Computed values

Task: estimate the r2SCAN result for Al8Cu4Rh3Co [Imm2] (+1.5% biaxial strain parallel to (001), zero out-of-plane strain).
Answer: theoretical band gap 0.00 eV

Q: What does HSEsol give for RhPt6Co4Fe [Pmm2]?
A: The theoretical band gap is 0.00 eV.

Q: What does r2SCAN give for Rb2TeSeS4 [P1] (uniaxially strained by +2.4% along [001]) (remark: doubtful)?
A: The hole mass (harmonic mean over directions) is 1.299 m_e.

Q: What does HSE06 give for CdYbLi [P-6m2] (remark: 4f levels left out)?
A: The theoretical band gap is 0.00 eV.

Task: estimate the HSE06 result for Ru4Fe2NiAl7 [C2/m].
Answer: net moment 0.26 μB per atom

Task: estimate the PET-MAD-S 1.6+D3(BJ) (machine-learned potential) result for Ga4SeS3 [Cm].
Answer: bulk modulus 38 GPa

Task: estimate the SCAN result for hcp Zr.
Answer: volume 23.3 Å³ per atom
When it is measured, the volume is 23.28 Å³/atom (diffraction).

Q: What does r2SCAN give for GaMn3Zr2 [R-3m] (5 GPa)?
A: The density of states within about 0.2 eV of the Fermi level is 0.808 states/eV per atom.

Q: What does PBEsol give for LuMoN3 [Ama2]?
A: The hole mass (harmonic mean over directions) is 0.776 m_e and the median energy of the optical transitions is 4.525 eV.

Q: What does PBEsol+U give for SnZnAu2S4 [I-42m]?
A: The volume is 22.0 Å³ per atom.

Task: estimate the WC result for Al2InB2As5 [P1] (P1-type order, 63% pairs of dissimilar atoms) (remark: doubtful: it includes the strain energy of another functional's geometry).
Answer: energy relative to the Cm order with 37% unlike pairs -20.14 meV/atom

Task: estimate the MACE-MPA-0 (machine-learned potential) result for B6P3NSb2 [P3m1] (remark: without LO-TO splitting).
Answer: top optical phonon 955 cm⁻¹

Task: estimate the SCAN+rVV10 result for TeAs2 [P-3m1].
Answer: energy of formation 0.04 eV per atom

Q: What does r2SCAN give for YCuSnS3 [P21/m]?
A: The mean electron mass is 0.85 electron masses.

Task: estimate the r2SCAN result for GaAlTa4 [Cmmm] (remark: doubtful: two programs disagree under PBEsol).
Answer: extinction coefficient at 589 nm 3.019

Q: What does AM05 give for Ni2FeAl [Fm-3m]?
A: The energy of formation is -0.32 eV per atom.

Q: What does HSE06 give for SnSc2MgN4 [Pmm2]?
A: The energy of formation is -1.09 eV per atom.

Task: estimate the r2SCAN result for Ga3Ru8V4Si [Pmmm] (uniaxially strained by -3% along [010]).
Answer: longest distance from Si to its first shell of neighbours 2.554 Å and mean transverse strain 0.924 %

Task: estimate the PBEsol result for Bi2CaSr2 [Cmc2_1] (+3% biaxial strain parallel to (001), zero out-of-plane strain).
Answer: mean distance to the nearest neighbour 3.299 Å, shortest distance from Bi to its first shell of neighbours 3.109 Å and longest distance from Bi to its first shell of neighbours 3.894 Å

Q: What does HSE06 give for CdZnSSe [P63mc] (+1% biaxial strain in the (10-10) plane)?
A: The theoretical smallest direct gap is 2.145 eV, the energy relative to the unstrained cell is 1.161 meV/atom and the mean in-plane stress, positive in tension is 0.954 GPa.
Experimentally, Cd0.5Zn0.5S0.5Se0.5 (wurtzite, P63mc) has a band gap of 2.43 eV (film, 300 K, optical transmission).

Q: What does BEEF-vdW give for ZnAg2SiSe2Te2 [C2]?
A: The volume is 28.5 Å³ per atom.

Task: estimate the r²SCAN+D3(BJ) result for C5H6N2O5 [P-1] (at 6 GPa).
Answer: volume 7.2 Å³ per atom
Measurements on C5H6N2O5 (P-1) at ambient pressure find a volume of 9.51 Å³/atom (298 K, diffraction).

Q: What does r2SCAN give for Zn8S6TeSe [Pm]?
A: The volume is 21.0 Å³ per atom.

Q: What does PBEsol give for ZrFeMnGe2 [I-4m2] (biaxial ε∥ = +3%, (110) plane)?
A: The density of states within about 0.2 eV of the Fermi level is 0.703 states/eV per atom, the spin polarisation near the Fermi level is -18.96 %, the largest spin moment on one atom is 2.434 μB and the mean in-plane stress, positive in tension is 8.098 GPa.